Simulation summary

Bi2La3Te (Immm, #71); PET-OMAD-S (machine-learned potential) (remark: without LO-TO splitting); highest zone-center phonon 124 cm⁻¹
Br4CaNa2 (C2/m, #12); PBEsol; shear modulus (Hill average) 6.70 GPa; Young's modulus (Hill average) 17.84 GPa; highest zone-centre vibration of the computed cell 227.2 cm⁻¹; Poisson's ratio (Hill average) 0.330
OSiSr3 (Pnma, #62), S_{O} center, 1 in every 8 substituted; r2SCANh; calculated widest gap near the Fermi level 1.169 eV; calculated gap between filled and empty levels 1.169 eV; vs experiment: OSiSr3 (Pnma): optical gap 0.84 eV (from a Tauc plot for a direct gap, at room temperature, by diffuse reflectance, on a pressed powder)
ordered GeS0.125Se0.875 (Pm, #6), I_{Se} center (site 3 of 5), 1 in every 14 substituted; r2SCAN (remark: doubtful: it includes the strain energy of another functional's geometry); substitution energy 1.30 eV